We ran PBEsol+D3(BJ) on Cd3BiCl3 (Pm) (remark: doubtful: the cells may differ in a second way, such as a distortion that only some of them made, so their differences needn't come from the stated change) and found that its calculated smallest valence-to-conduction band gap at the same k-point is 0.533 eV.

When 2H-ZnS ((11-20) plane strained biaxially by +3%, remaining dimensions unchanged) is calculated with GGA-PBEsol, the lowest zone-center optical phonon frequency (negative if imaginary) is 73.73 cm-1.

We ran HSE on Hf4CrC2N3 (I4mm) (remark: not the ground state) and found that its DOS within ~0.2 eV of EF is 0.171 states/eV per atom, its spin polarisation near the Fermi level is 0.81 % and its max. atomic spin moment ms is 2.535 Bohr magnetons.

We ran GGA-PBEsol on TlI-type SnS (+1% biaxial strain parallel to (010)) (remark: doubtful: the gap is so narrow that the bands may be inverted) and found that its hole effective mass (harmonic mean over directions) is 0.092 mₑ. In the lab, unstrained SnS (orthorhombic, Pnma) shows a hole mass of 0.95 m_e (density-of-states).

We ran MACE-MPA-0 (machine-learned potential) on ZrRuCoGa (F-43m) and found that its formation energy per atom is -0.5 eV atom⁻¹.

When Mn2B (I4/mcm) ((001) plane strained biaxially by +3%, remaining dimensions unchanged) is calculated with DFT-LDA, the DOS within ~0.2 eV of EF is 0.844 states/eV per atom.

When PdSBr (C2/m) ((001) plane strained biaxially by +3%, remaining dimensions unchanged) is calculated with rev-vdW-DF2, the total energy per atom referenced to zero strain is 10.23 meV per atom and the ⟨σ∥⟩ (tension positive) is 2.282 GPa.

When N-Nb2O5 is calculated with r2SCAN+D3(BJ)-ATM, the average electron effective mass is 0.69 mₑ. As measured, Nb2O5 (phase not stated) has an electron mass of 3 m_e (density-of-states).

When FeGa (Pm-3m) is calculated with SevenNet-0 (machine-learned potential), the bulk modulus is 113 GPa.

We ran LAK on CsBaH3 (Pm-3m) and found that its average electron effective mass is 0.51 mₑ.

When Y3Mn3Zn2N2 (R-3m) is calculated with GGA-PBEsol, the net spin moment is 0.9 μ_B/atom.

When Nb2CrMn3Ru6 (C2/m) is calculated with GGA-PBEsol, the net spin moment is 1.0 μ_B/atom.

We ran PBEsol+U+SOC on KCrS2O8 (P-3) and found that its net spin moment is 0.2 μ_B/atom. Measurements on it find a saturation moment per atom of 0.25 μB (powder, 1.8 K, magnetisation against field).

When Mg4SnSiO8 (P3m1) is calculated with optPBE-vdW, the formation energy per atom is -2.6 eV atom⁻¹.

We ran TASK on CO2 (Pbcn) (at 6 GPa) (remark: doubtful) and found that its hole effective mass (harmonic mean over directions) is 2.339 mₑ.

We ran GFN1-xTB (tight binding) on Ga4Al3P2As5 (Imm2) (at 4 GPa) and found that its mean atomic volume is 21 Å3/atom.